HSE06 predicts that cubic HgSO₄ (mercuric sulfate) (space group F-43m) has a calculated bandgap of 3.7 eV. Experimentally, HgSO4 (Pmn21) has a band gap of 4.13 eV (298 K, UV-Vis-NIR transmittance).
optB88-vdW predicts that orthorhombic HfTaTi₂Si₄ (space group Pmmm) has a near-Fermi-level density of states (DOS, window half-width ≈ 0.2 eV) of 0.542 states/eV per atom.